At the LDA level, a SrTiO3/BaZrO3 superlattice (perovskite structure, (110) orientation) (1 and 1 cation planes in turn, stress-free, space group Fmm2, pseudocubic axes a ≤ b) (remark: not checked against measurements) shows a unit-cell edge length a of 3.989 Å, a unit cell parameter b of 3.989 Å, a cell parameter along the c axis of 4.083 Å, a formula unit volume V_fu of 64.97 Å³, a mean angle subtended at a shared anion by adjacent octahedral cations of 167.8 deg and a max(abs(α − 90°), abs(β − 90°), abs(γ − 90°)) of 0.1 deg. Experiment gives TiTe2 (P-3m1) a = 3.757 Å (CdI2 type). According to r2SCAN, CdI2-type titanium(IV) telluride (remark: without dispersion, so weakly bound layers or chains may lie too far apart; the lattice has imaginary phonons at 295 K in one or more functionals) has a lattice parameter along the a axis of 3.801 Å and a unit-cell edge length c of 6.904 Å. According to r2SCAN+rVV10, w-GaN with 6.25% Hf and 2.08% compensating vacancies on the cation sublattice (stress-free, Ga44Hf3N48 SQS supercell, one configuration) (remark: not checked against measurements) has a unit-cell edge length a of 3.205 Å and a unit-cell edge c of 5.188 Å. According to r2SCAN, layered hexagonal (held flat) Al0.75Sc0.25N with Mg on 6.25% of the cation sites and compensating vacancies on 2.08% of the N sites (stress-free, one quasi-random Al33Sc12Mg3N47 cell) (remark: not checked against measurements) has a unit-cell edge length a of 3.420 Å and a unit-cell edge c of 4.261 Å. In experiments on LiPd2Ge (Fm-3m), a = 6.008 Å (Heusler L21, 300 K, powder XRD). At the RPBE level, Heusler LiPd2Ge (remark: the lattice has imaginary phonons at 295 K in one or more functionals) shows a lattice parameter along the a axis of 6.138 Å. Experimentally, Ni3Sn (Pm-3m) has a = 3.734 Å (single crystal, single-crystal X-ray diffraction). At the r2SCAN level, Cu3Au-type Ni3Sn shows a lattice parameter along the a axis of 3.688 Å. According to r2SCAN+rVV10, Mg-substituted rutile TiO2 with interstitial hydrogen (8-f.u. supercell, 1 Mg_Ti, 2 H_i) (energetically most favorable arrangement found, stress-free monoclinic cell (Cm), referred to ideal rutile axes with a ≤ b) (remark: not checked against measurements) has a unit-cell edge length a of 4.544 Å, a unit cell parameter b of 4.719 Å, a cell parameter along the c axis of 2.964 Å, a formula unit volume V_fu of 31.77 Å³ and a max(abs(α − 90°), abs(β − 90°), abs(γ − 90°)) of 1.0 deg. According to PBEsol, layered hexagonal Al0.83Sc0.17N doped with 4.17 cat% Y, held flat (stress-free, Al38Sc8Y2N48 SQS supercell, one configuration) (remark: not checked against measurements) has a unit-cell edge length a of 3.395 Å and a unit-cell edge c of 4.266 Å. According to r2SCAN, zinc blende Al0.75Sc0.25N with Ge on 6.25% of the cation sites and compensating vacancies on 2.08% of the cation sites (stress-free, one quasi-random Al32Sc12Ge3N48 cell) (remark: not checked against measurements) has a unit-cell edge length a of 4.506 Å. At the r2SCAN+rVV10 level, w-AlN with 6.25% Si and 2.08% compensating vacancies on the cation sublattice ((0001) epitaxial film, +2% biaxial strain, alloy modeled by one Al44Si3N48 SQS) (remark: not checked against measurements) shows a unit-cell edge length a of 3.157 Å and a unit-cell edge c of 4.907 Å. At the PBEsol level, rocksalt MgO with 4 Mg replaced by Be in a supercell of 16 formula units (one quasi-random cell, (111) film clamped to the lattice of TiN, space group P1, pseudocubic axes a ≤ b ≤ c) (remark: not checked against measurements; for one orientation of the dopants) shows a unit-cell edge length a of 4.179 Å, a unit cell parameter b of 4.187 Å, a cell parameter along the c axis of 4.212 Å, a formula unit volume V_fu of 18.41 Å³ and a max(abs(α − 90°), abs(β − 90°), abs(γ − 90°)) of 1.8 deg. When Ni12P5 (I4/m) is measured, a = 8.647 Å (LT, Ni12P5 type, 298 K, powder XRD). According to r2SCAN, tetragonal Ni12P5 has a lattice parameter along the a axis of 8.540 Å and a unit-cell edge length c of 5.023 Å.